Simulation summary

Measurements on BiSeBr (Pnma) find a smallest direct gap of 1.54 eV (film, room-temperature photoluminescence peak). With HSE06@PBE, we obtain for BiSeBr (Pnma, No. 62) (remark: doubtful: the step to a band edge, which was taken from another method's bands, may not hold here) a calculated smallest direct gap of 2.155 eV.